[DFT-HSE06] tetragonal intermetallic TaW4Mo5 [P4/mmm], (101) surface, 6.2-Å-thick slab: theoretical band gap = 0.0 eV
[r²SCAN+D3(BJ)] rhombohedral InSb2Te4 [R-3m], free-standing 2D crystal, 1L: theoretical band gap = 0.0 eV
[DFT-HSE06] Cd2ZnSe3 [P3m1], (11-20) surface, 4.2 Å film: theoretical band gap = 2.9 eV; vs observed: bulk Cd2ZnSe3 (alloy, P63mc): band gap 1.99 eV (295 K, photoluminescence)
[DFT-PBEsol] intermetallic Ti2Pd2Ag, thin (100)-oriented layer, with a thickness of about 15 Å, orientation given in the ordered crystal's own axes: theoretical band gap = 0.0 eV
[PBEsol+DMFT] rhombohedral V2ZnN (vanadium zinc nitride) [R-3m], (11-20) surface, 4.3-Å-thick slab: theoretical band gap = 0.0 eV
[HSEsol] orthorhombic intermetallic CaNiIn2 [Cmcm], (001) surface, 15.0-Å-thick slab: theoretical band gap = 0.0 eV
[DFT-PBEsol] orthorhombic intermetallic AgInBi [Immm], (100) surface, 4.2-Å-thick slab: theoretical band gap = 0.0 eV
[DFT-HSE06] monoclinic F9H3La4 [Cm]: theoretical band gap = 6.0 eV
[r²SCAN+D3(BJ)] AcSbOSe2 [P4/nmm], sheet, 2 layers: theoretical band gap = 0.0 eV
[DFT-r2SCAN] trigonal C4HfSiZr2 [P3m1], (11-20) surface, 5.2-Å-thick slab: theoretical band gap = 0.3 eV
[TPSSh] monoclinic Al2As3In4P2Sb [Pm]: theoretical band gap = 0.6 eV
[DFT-HSE06] orthorhombic Cd2HgTe3 (cadmium mercury telluride) [Pmn2_1], (010) surface, 13.8-Å-thick slab: theoretical band gap = 1.8 eV